Ti2ZnGa3 in Cmmm
functional: anisotropic Eliashberg theory in r2SCAN
anisotropic Eliashberg Tc (r2SCAN): 0.0 K

antiperovskite lithium oxide chloride
functional: r²SCAN
modulus of elasticity in shear: 44 GPa
Young's modulus E: 104 GPa

Ta2AlC MAX phase in P63/mmc
functional: r²SCAN
logarithmic average phonon frequency ω_log in r2SCAN: 22.1 meV
electron–phonon coupling constant times mean square phonon energy in r2SCAN: 433 meV²

RbK(OH)2 in P2_1
functional: r2SCAN+rVV10
formation enthalpy: -1.46 eV atom⁻¹

LiFe6Ge4 in R-3m, (10-11) slab
functional: r²SCAN
specific surface energy: 1.32 J/m^2

Nb2Co3Ga in P6_3/mmc, (0001) slab
functional: r²SCAN
specific surface energy: 2.39 J/m^2

Ca3AlN3 in P2_1/c
functional: diffusion Monte Carlo on cohesion (with LDA's fixed nodes, against r2SCAN)
diffusion Monte Carlo correction to the cohesive energy: -0.13 eV atom⁻¹

strontium indium oxide in Fd-3m
functional: r2SCAN+rVV10
calculated Eg: 2.36 eV
experiment: SrIn2O4 (orthorhombic, Pnma): band gap 3.8 eV (powder, UV-vis diffuse reflectance)

Cu2ZnSiTeSe3 in Cm
functional: r²SCAN
net magnetization: 0.00 μB/atom

Zr5Pt3 in P6_3/mcm, (10-12) slab
functional: r²SCAN
work function Φ: 3.89 eV

In2O(PO4) in P-1
functional: r²SCAN
clamped-ion permittivity ε∞ computed with the r2SCAN functional: 3.96

Ti5Si4 in Pnma
functional: PBEsol+DMFT at 600 K with a fixed double counting
smaller of the magnetic-ion shares of the valence and conduction band edge states in DMFT, taken as 0 when no gap exists or a wide band sets it: 0.00 %

CdAl2O(BO3)2 in R32
functional: r²SCAN
crystallographic density Dx: 3.25 g/cm³
formation energy with respect to competing phases: 24 meV per atom
atomization energy per atom: 6.05 eV atom⁻¹

cotunnite-type SrH2 in Pnma
functional: r²SCAN
calculated Eg: 3.65 eV

BaSrSiO4 in P21/m
functional: AFQMC on cohesion (against r2SCAN)
AFQMC correction to E_coh: -0.05 eV atom⁻¹

MgNiSnO4 in Imma, (2 1 1) slab
functional: r²SCAN
specific surface energy: 1.49 J/m^2

Mg3AlN in Pm-3m
functional: the RPA on the bulk modulus (on r2SCAN's orbitals)
bulk modulus in the random-phase approximation: 76.8 GPa

Ti2Mn4Al3 in P-3m1
functional: r²SCAN
bulk modulus K: 91 GPa

rock-salt CaTe in Fm-3m
functional: diffusion Monte Carlo on cohesion (with LDA's fixed nodes)
atomisation energy per atom calculated with diffusion QMC: 4.07 eV atom⁻¹
experiment: cohesive energy 662 kJ/mol (heats of formation)

HfNiSi in Pnma
functional: r²SCAN
crystallographic density Dx: 10.18 g/cm³
formation energy with respect to competing phases: -44 meV per atom
atomization energy per atom: 6.14 eV atom⁻¹
DOS at the Fermi level: 0.12 per eV per atom

MgFeIr in P4mm
functional: r²SCAN
crystallographic density Dx: 10.55 g/cm³
formation energy with respect to competing phases: 117 meV per atom
atomization energy per atom: 4.67 eV atom⁻¹
DOS at the Fermi level: 0.31 per eV per atom

Co8N in Fm-3m
functional: r²SCAN
site magnetic moment (max.): 2.12 μ_B
magnetization: 1.70 T
unsigned degree of spin polarisation at EF: 68 %
magnetic energy difference ΔE = E_other − EFM (lowest-energy other order): 63 meV per magnetic atom

AlSiO3 in P-31m
functional: AFQMC on the volume (against r2SCAN)
auxiliary-field quantum Monte Carlo correction to the volume: 0.5 %

Co2MnSn in F-43m, double counting: fixed, bands: pbesol, kelvin: 600
functional: PBEsol+DMFT at 600 K with a fixed double counting, paramagnetic
DMFT gap in the paramagnetic phase: 0.0 eV
largest long-time local moment (z component, paramagnetic DMFT): 3.19 μ_B
maximum DMFT instantaneous local moment √⟨m_z²⟩: 3.40 μ_B